First-principles data

Task: estimate the r2SCAN meta-GGA result for cubic BaMoSe3 (Pm-3m, No. 221).
Answer: volume per atom 26 Å3/atom

Task: estimate the SevenNet-0+D3(BJ) (machine-learned potential) result for monoclinic C12H30I4N2 (C2/m, No. 12) (P = 1.5 GPa).
Answer: volume per atom 10 Å3/atom
Measurements on C12H30I4N2 (C2/m) at ambient pressure find a volume of 11.72 Å³/atom (295 K, diffraction).

Task: estimate the SevenNet-0 (machine-learned potential) result for tetragonal Ti5Ni3 (P4/mmm, No. 123) (-1.2% isotropic strain within the (001) plane).
Answer: volume per atom 14 Å3/atom

Q: What does PET-MAD-S 1.6 (machine-learned potential) give for rhombohedral Li4CaBi2 (R-3m, No. 166)?
A: The volume per atom is 23 Å3/atom.

Task: estimate the PET-MAD-S 1.6 (machine-learned potential) result for CsHgZn3As3 (Pmm2).
Answer: volume per atom 25 Å3/atom

Task: estimate the DFT (PBE) result for hexagonal Ho2V3Au (P6_3/mmc, No. 194).
Answer: volume per atom 19 Å3/atom

Task: estimate the SevenNet-0 (machine-learned potential) result for tetragonal CoV2Si2 (P4/mbm, No. 127).
Answer: volume per atom 13 Å3/atom

Q: What does DFT (PBEsol) give for FeNiMn2O6 (R3) (remark: not the ground state; doubtful: the cell isn't fully relaxed)?
A: The volume per atom is 9 Å3/atom.

Task: estimate the r2SCAN meta-GGA result for SrLaVO4 (Cmcm).
Answer: volume per atom 13 Å3/atom

Q: What does DFT (PBEsol) give for monoclinic In5P2Bi2Sb (C2, No. 5)?
A: The volume per atom is 32 Å3/atom.

Q: What does MACE-MPA-0 (machine-learned potential) give for rhombohedral ordered AlAs0.375Sb0.625 (R3m, No. 160) (R3m ordering, 12% unlike pairs)?
A: The volume per atom is 27 Å3/atom.

Q: What does r2SCAN+rVV10 give for rhombohedral GeSb6S10 (R-3m, No. 166) (+3% isotropic strain within the (0001) plane)?
A: The volume per atom is 24 Å3/atom.

Task: estimate the r2SCAN meta-GGA result for WTi (Cmm2).
Answer: volume per atom 16 Å3/atom

Task: estimate the SevenNet-0 (machine-learned potential) result for TaMo4Ni (P3m1) (remark: doubtful: it relaxed to a cell whose proportions differ from the given one's by over 8%).
Answer: volume per atom 16 Å3/atom

Q: What does r2SCAN+D3(BJ) give for monoclinic C4Cl6 (C2/m, No. 12) (remark: doubtful)?
A: The volume per atom is 25 Å3/atom.

Q: What does r2SCAN+D3(BJ) give for monoclinic C18H10Cl2N2 (P2_1/c, No. 14)?
A: The volume per atom is 10 Å3/atom.
As measured, C18H10Cl2N2 (P21/c) has a volume of 10.05 Å³/atom (113 K, diffraction).

Q: What does WC give for CaMnF6 (R-3)?
A: The volume per atom is 15 Å3/atom.

Task: estimate the r2SCAN+D4 result for triclinic C4H5N3O5 (P-1, No. 2) (-1.2% isotropic strain within the (001) plane).
Answer: volume per atom 9 Å3/atom
Experiment gives unstrained C4H5N3O5 (P-1) a volume of 9.84 Å³/atom (170 K, diffraction).

Task: estimate the DFT (PBEsol) result for orthorhombic Mg3P2O8 (Cmce, No. 64) (-2% isotropic strain within the (001) plane).
Answer: volume per atom 10 Å3/atom
Experimentally, unstrained Mg3P2O8 (P21/c) has a volume of 12.24 Å³/atom (296 K, diffraction).

Q: What does DFT (PBEsol) give for hexagonal Nb2AlN (P6_3/mmc, No. 194)?
A: The volume per atom is 14 Å3/atom.

Task: estimate the SevenNet-0 (machine-learned potential) result for orthorhombic CrWB8 (Pmn2_1, No. 31) (P = 8 GPa).
Answer: volume per atom 8 Å3/atom

Q: What does r2SCAN meta-GGA give for ScZn3AlO6 (R3m) (-0.75% biaxial strain in the (11-20) plane)?
A: The volume per atom is 11 Å3/atom.

Task: estimate the DFT (PBEsol) result for low-temperature monoclinic BaBiO3 (P2_1/c, No. 14) (+1% isotropic strain within the (001) plane).
Answer: volume per atom 17 Å3/atom
In the lab, unstrained BaBiO3 (P21/c) shows a volume of 16.36 Å³/atom (diffraction).

Task: estimate the SevenNet-l3i5 (machine-learned potential) result for monoclinic InCu7O4 (C2/m, No. 12) (remark: doubtful: it relaxed to a cell whose proportions differ from the given one's by over 8%).
Answer: volume per atom 14 Å3/atom